Calculated properties

Ag3Zn [Pm-3m] | PET-OMat-S (machine-learned potential) (remark: without LO-TO splitting) | highest zone-center phonon frequency 160 cm⁻¹
Sn3SiC2 [P3m1], at 3 GPa | GGA-PBEsol | density of states within about 0.2 eV of the Fermi level 0.342 states/eV per atom
Ru2GeSi [P2_1] | r²SCAN | volume 13.7 Å³ per atom
HfZr2GeO8 [Pm] | HSE | theoretical band gap 5.48 eV
Ti5C2N3 [R-3m], +2% biaxial strain in the (0001) plane | MACE-MPA-0 (machine-learned potential) | volume 10.1 Å³ per atom
ZrNb5N6 [R32], +1.5% biaxial strain in the (10-10) plane | GGA-PBEsol | theoretical band gap 0.00 eV
SiSn [F-43m], +2% uniaxial strain along [111] | GFN1-xTB (tight binding) | energy relative to the unstrained cell 2.666 meV/atom | uniaxial stress, positive in tension 1.617 GPa
GaAl3S6 [R-3] | GGA-PBEsol | density 3.180 g/cm³ | mean distance to the nearest neighbour 2.389 Å | lattice constant a 5.995 Å | lattice constant c 17.26 Å | mean distance from the S site to its 4 nearest neighbours 2.421 Å
TaSnSe4, sheet, -3% uniaxial strain along a shortest lattice vector | CHGNet 0.3.0 (machine-learned potential) | energy relative to the unstrained cell 2.265 meV/atom | uniaxial stress, positive in tension -0.565 N/m
InB4P5 [Cm] | PET-OMat-S (machine-learned potential) | lowest optical phonon at the zone centre (negative if imaginary) 87.32 cm⁻¹
MgZn3O4 [Cm], -2.4% biaxial strain in the (100) plane | HSE06@PBE | theoretical smallest direct gap 3.116 eV [expt.: MgZn3O4 (alloy, P63mc): band gap 3.83 eV (film, optical absorption)]
Ni3Au2Cd3 [Pmmm], -0.8% biaxial strain in the (001) plane | GGA-PBE | volume 15.9 Å³ per atom
HfMo5CN5 [P3m1] | MACE-MPA-0 (machine-learned potential) | formation energy -0.42 eV per atom
TaNbCSi [R3m] | GGA-PBEsol | density of states within about 0.2 eV of the Fermi level 0.670 states/eV per atom | mean Fermi velocity 5.027 10⁵ m/s
FeCoNi2 [Pmma], -0.8% biaxial strain in the (001) plane | EAM (force field) | volume 11.0 Å³ per atom
BaSrTa2O6 [Amm2] | SevenNet-0 (machine-learned potential) | bulk modulus 126 GPa